First-principles data

orthorhombic silica (space group Ibam, No. 72) / HSE / calculated minimum direct band gap: 7.82 eV; vs experiment: SiO2 (P42/mnm): optical gap = 8.75 eV (single crystal, 290 K, optical absorption threshold)